DFT results

[r2SCAN] ThIr3B2 (P6/mmm): cell volume per atom = 13.9 A^3/atom; vs observed: volume = 13.84 Å³/atom (diffraction)
[r2SCAN] Ni5SrAs3 (Cmcm, no. 63): cell volume per atom = 14.9 A^3/atom
[r2SCAN+rVV10] CaLa2Sb2 (I4/mmm): cell volume per atom = 38.8 A^3/atom
[HSE06] HfSe2S (P2_1/m, no. 11): cell volume per atom = 24.1 A^3/atom